crystal & symmetry & system & method & V/N [Å³/atom] & measured \\
\hline
TaNbC$_{2}$ & P$\bar{6}$m2 & at 5 GPa & PBEsol & 10.8 & - \\
Ni$_{3}$GeSi$_{2}$ & Pmm2 & - & PBEsol & 11.8 & - \\
Zn$_{4}$GeTeSe$_{4}$ & I4/m & - & PET-OMat-S (machine-learned potential) & 21.0 & - \\
ZrNbSi$_{2}$Bi$_{2}$ & P4mm & +2.4% uniaxial strain along [001] & r2SCAN & 20.8 & - \\
cesium vanadium trichloride & P6$_{3}$/mmc & +0.5% biaxial strain in the (0001) plane & PET-OMat-S (machine-learned potential) & 30.0 & unstrained CsVCl3 (P63/mmc): volume = 27.28 Å³/atom (diffraction) \\
BaMgCu2P2 & P-3m1 & - & OFR2 & 18.3 & - \\
CoAgCuAl$_{5}$ & P3m1 & - & MACE-MPA-0 (machine-learned potential) & 15.1 & - \\
Mo$_{4}$AlGeC$_{2}$ & P$\bar{6}$m2 & +2.4% biaxial strain in the (10-10) plane & r2SCAN & 13.6 & - \\